DFT results

Q: What does PBE+D3(BJ) give for ordered SnS1.5Se0.5 (P3m1) (+1% (0001) biaxial strain) (remark: doubtful)?
A: The direction-averaged hole mass mh (harmonic mean) is 1.203 mₑ.

Task: estimate the r2SCAN result for monteponite (CdO).
Answer: formation energy per atom -1.26 eV per atom
In experiments on it, the formation enthalpy is -258.4 kJ/mol (298 K, Kubaschewski thermochemical tables).

Task: estimate the r2SCAN result for ordered PtSi0.25Ge0.75 (Pm) (+1% (001) biaxial strain).
Answer: maximum first-shell bond length around platinum 3.055 Å and lattice strain perpendicular to the (001) planes -1.033 %

Q: What does PBEsol give for chromite (FeCr2O4) (+2% axial strain in the [110] direction)?
A: The D_calc is 5.223 g/cc, the mean nearest-neighbour distance is 1.960 Å, the minimum first-shell distance around O is 1.949 Å, the maximum first-shell bond length around oxygen is 1.992 Å and the mean transverse strain ε_trans is -0.661 %.
When unstrained FeCr2O4 (Fd-3m) is measured, the density is 5000 kg/m³.

Q: What does LDA give for InBNAs (R3m) (on the lattice of GaBNAs)?
A: The computed Eg is 0.00 eV.

Q: What does GFN1-xTB (tight binding) give for ordered Sn0.2Si0.8C (P3m1) (+2.25% shear, axes [1-100] and [11-20]) (remark: doubtful)?
A: The electron band mass is 0.58 mₑ.

Q: What does SevenNet-l3i5 (machine-learned potential) give for CdPtF6 (R-3)?
A: The V/N is 15.0 Å3/atom.
Experimentally, CdPtF6 (R-3) has a volume of 13.82 Å³/atom (diffraction).

Task: estimate the r²SCAN+rVV10 result for Ga5AlN6 (R3) (-0.8% (0001) biaxial strain).
Answer: V/N 11.1 Å3/atom